DFT results

r2SCAN+rVV10 run on InGa3Se3S [P3m1, no. 156], under biaxial strain of +2% in the (0001) plane finished: m_e* = 0.14 mₑ
DFT (PBEsol) run on antiperovskite Sc3InN [Pm-3m, no. 221] finished: DOS within ~0.2 eV of E_F = 0.460 states/eV per atom, Voigt–Reuss–Hill shear modulus = 88.97 GPa, Hill Young's modulus E_H = 212.2 GPa, C11 = 234.3 GPa, C12 = 55.45 GPa, C44 = 88.66 GPa
TPSS run on TaMoN [P3m1, no. 156] finished: formation energy per atom = -0.4 eV per atom
DFT (PBEsol) run on fluorite-type CrO2 [Fm-3m, no. 225] finished: V/N = 8 A^3/atom; vs experiment: CrO2 (P42/mnm): volume = 9.50 Å³/atom (diffraction)
DFT (PBE) run on Ni2HgGe [Fm-3m, no. 225] finished: DOS within ~0.2 eV of E_F = 0.549 states/eV per atom, Fermi velocity averaged over the Fermi surface = 5.330 10⁵ m/s
DFT (LDA) run on rock-salt ZnO [Fm-3m] finished: density ρ = 7.206 g cm⁻³, avg. NN distance r_NN = 2.109 angstrom, unit-cell parameter a = 4.217 angstrom, ⟨d⟩ from the Zn site to its 6 NNs = 2.109 angstrom; vs experiment: density = 6.91 g/cm³ (rock salt), a = 4.28 Å (rock-salt (NaCl), metastable, retained after pressure release, energy-dispersive X-ray diffraction)
DFT (LDA) run on BaCu3O4 [Cmmm, no. 65], under biaxial strain of +2% in the (001) plane finished: DOS within ~0.2 eV of E_F = 0.394 states/eV per atom, average of the two in-plane principal stresses (tension taken as positive) = 7.138 GPa
PET-OMat-S (machine-learned potential) run on Cs2Fe3ZrF12 [R-3m, no. 166] finished: lowest zone-center optical phonon frequency (negative if imaginary) = -174.2 cm^-1
DFT (PBE) run on SmCoGe [Pnma, no. 62] finished: V/N = 18 A^3/atom
MACE-MPA-0 (machine-learned potential) run on SrBaHfSnO6 [P4/mmm, no. 123] finished: V/N = 14 A^3/atom
DFT (PBEsol) run on In3O4I [P4/mmm, no. 123] (remark: doubtful) finished: DOS within ~0.2 eV of E_F = 0.029 states/eV per atom
DFT (PBEsol) run on CrCoF2Cl2 [Cmmm, no. 65] finished: DOS within ~0.2 eV of E_F = 0.739 states/eV per atom, spin polarisation near the Fermi level = 100 %, max. atomic spin moment m_s = 3.171 Bohr magnetons